spinel lithium manganese oxide; GGA-PBE; volume per atom: 10.2 Å³/atom [expt.: volume 10.02 Å³/atom (diffraction)]
Ag2Rb2GeS4 [C2/c]; r²SCAN; volume per atom: 26.7 Å³/atom [expt.: volume 26.06 Å³/atom (diffraction)]
Mg3PN [Pm-3m]; r²SCAN+rVV10; volume per atom: 14.2 Å³/atom
B9C2N9 [P3m1]; r²SCAN; volume per atom: 5.9 Å³/atom
Sc2HfCo intermetallic [Cmcm]; GGA-PBE; volume per atom: 19.8 Å³/atom
LaRhTe [Pnma]; r²SCAN; volume per atom: 24.8 Å³/atom
Y4CI5 [C2/m]; r²SCAN+rVV10; volume per atom: 30.4 Å³/atom
Rb2PbCl6 (rubidium hexachloroplumbate) [Fm-3m]; r²SCAN+rVV10; volume per atom: 28.9 Å³/atom [expt.: volume 29.46 Å³/atom (diffraction)]
Na4Lu3FeO8 (sodium lutetium iron oxide) [C2/m]; r²SCAN+U; volume per atom: 12.5 Å³/atom
LuAgSe2 (lutetium silver selenide) [R3m]; r²SCAN; volume per atom: 26.4 Å³/atom
La2Ti3O9 (lanthanum titanium oxide) [Cmmm]; r²SCAN; volume per atom: 12.5 Å³/atom
rock salt cesium chloride [Fm-3m]; r²SCAN; volume per atom: 43.0 Å³/atom [expt.: volume 43.24 Å³/atom (diffraction)]
AgZnVO4 (silver zinc vanadium oxide) [Cc]; r²SCAN; volume per atom: 14.2 Å³/atom
NaPt2Se3 [P-3m1]; r²SCAN; volume per atom: 23.0 Å³/atom
Rb2Bi2Se3O9F2 [Cm]; r²SCAN; volume per atom: 16.9 Å³/atom [expt.: volume 16.72 Å³/atom (293 K, diffraction)]
PtBrCl [Cm]; r²SCAN+D4; volume per atom: 25.9 Å³/atom